{"formula": "ZrTiN2", "sg": "P4/mmm", "xc": "PW91", "remark": "doubtful: it includes the strain energy of another functional's geometry", "E_f [eV atom⁻¹]": -1.7}
{"formula": "Cu2RhAl", "sg": "#123", "xc": "DFT (PBE)", "E_f [eV atom⁻¹]": -0.4}
{"formula": "Pt2Al3", "sg": "#164", "xc": "DFT (PBE)", "E_f [eV atom⁻¹]": -1.0, "measured": "formation enthalpy -475 kJ/mol, or -0.9846 eV/atom (quoted from the de Boer and Pretorius compilations)"}
{"formula": "RuCo2Si6", "sg": "P-3m1", "xc": "DFT (PBEsol)", "E_f [eV atom⁻¹]": -0.5}